First-principles data

compound & symmetry & case & theory & bulk modulus B$_0$ [GPa] & experiment \\
\hline
InN & - & at 6 GPa & PET-OMAD-S (machine-learned potential) & 160 & InN (P63mc) at ambient pressure: bulk modulus = 125.5 GPa (powder, x-ray diffraction in a diamond-anvil cell) \\
TaP & I41md & - & DFT-PBEsol & 220 & bulk modulus = 225 GPa (synchrotron XRD in a diamond anvil cell) \\
NaCl-type LiBr & - & - & DFT-PBEsol & 29 & bulk modulus = 23.8 GPa (NaCl structure, 298 K, adiabatic) \\
antifluorite Rb2Te & Fm-3m & - & PET-OMAD-S (machine-learned potential) & 12 & - \\
YSc$_3$Ni$_4$Bi$_4$ & P$\bar{4}$3m & - & PET-OMAD-S (machine-learned potential) & 94 & - \\
rhombohedral Bi & R-3m & - & PET-OMAD-S (machine-learned potential) & 34 & bulk modulus = 31.5 GPa (I) \\
SiTi3N2 & Amm2 & - & DFT (r2SCAN) & 159 & - \\
purple gold (AuAl$_2$) & - & - & PET-OMAD-S (machine-learned potential) & 102 & - \\
TaWN & P3m1 & - & DFT-PBEsol & 316 & - \\
AlAs & - & +0.5% uniaxial strain along [111] & DFT-PBEsol & 71 & unstrained AlAs (F-43m): bulk modulus = 78.1 GPa \\
TiNb$_2$CN$_2$ & P$\bar{6}$m2 & - & SevenNet-l3i5 (machine-learned potential) & 239 & - \\
ZrHfCN & P4/mmm & - & DFT (r2SCAN) & 257 & - \\